Simulation summary

When In$_3$N$_2$As (space group Imm2, #44) is calculated with DFT (PBEsol), the length of lattice vector a is 3.726 Å, the length of lattice vector b is 11.35 Å, the c-axis lattice parameter is 5.344 Å, the crystallographic density D$_x$ is 6.575 g/cm3 and the nearest-neighbor distance averaged over all atoms is 2.236 Å. We ran DFT (PBE) on ordered Hf$_{0.25}$Zr$_{0.75}$O$_2$ (space group P$\bar{4}$m2, #115) (+2.4% strain applied along the [001] axis) and found that its mean lateral strain ε$_{lat}$ is -0.221 %. We ran PBE+D3(BJ) on PtSSe (space group P3m1, #156) (P3m1 chemical order, 12% hetero-pairs) and found that its mean atomic volume is 20 Å^3/atom. We ran DFT (PBEsol) on NdOBr (space group Cmme) and found that its mean atomic volume is 20 Å^3/atom. In experiments on NdOBr (P4/nmm), the volume is 20.49 Å³/atom (diffraction). When a two-dimensional (2D) nanosheet of TaAsCl is calculated with DFT (PBEsol), the length of lattice vector a is 3.091 Å, the nearest-neighbor distance averaged over all atoms is 2.571 Å, the geometric thickness (center to center of the outermost atoms) is 3.792 Å, the distance from arsenic to the closest atom in its first coordination shell is 2.712 Å and the d$_{max}$ from As to its first coordination shell is 2.712 Å. We ran r2SCANh on hexagonal indium mononitride and found that its calculated lowest direct bandgap is 0.685 eV. Experimentally, it has a band gap of 0.7 eV (300 K, direct). We ran DFT (PBEsol) on GeBiSbSe$_4$ (space group I$\bar{4}$m2, #119) (external pressure of 2 GPa) and found that its volume change is -3.221 %. When Ruddlesden-Popper Ba2PbO4 (space group I4/mmm) is calculated with DFT (PBE) (remark: without LO-TO splitting), the ω$_{max}$(Γ) is 514 cm-1. When PbRuO$_3$ (space group I4/mcm, #140) is calculated with AM05, the magnetization M is 0.2 μ_B/atom. We ran DFT (PBE) on Ni3Cu3Sn2 (space group Pm) (at 3 GPa) and found that its density of states within about 0.2 eV of the Fermi energy is 0.502 states/eV per atom. We ran optB88-vdW on SbPO$_5$ (space group C2/c, #15) and found that its electron effective mass is 0.65 m₀. When CuNbO$_3$ (space group R$\bar{3}$c, #167) ((0001) plane strained biaxially by -2%) is calculated with DFT (PBE), the calculated electronic band gap is 0.3 eV. Experimentally, unstrained CuNbO3 (monoclinic, C2/m) has a band gap of 2.0 eV. When a sheet of NbSSe (+0.75% biaxial strain in its plane) is calculated with DFT (PBE), the lowest Γ-point phonon frequency excluding acoustic modes (imaginary reported as negative) is 150.7 cm-1. When ScFe$_5$ (space group P6/mmm, #191) is calculated with DFT (PBE), the crystallographic density D$_x$ is 6.756 g/cm3, the nearest-neighbor distance averaged over all atoms is 2.477 Å, the length of lattice vector a is 4.829 Å, the c-axis lattice parameter is 3.946 Å and the average distance from the Fe site to its first coordination shell is 2.415 Å. We ran DFT (PBEsol) on NbCoAl (space group Amm2, #38) (+1% strain applied along the [010] axis) and found that its d$_{max}$ from Nb to its first coordination shell is 3.259 Å and its mean lateral strain ε$_{lat}$ is -0.216 %. We ran r2SCAN meta-GGA on HfGeZrTiO$_8$ (space group I$\bar{4}$, #82) ((001) plane strained biaxially by +2.4%) and found that its electron effective mass is 2.72 m₀.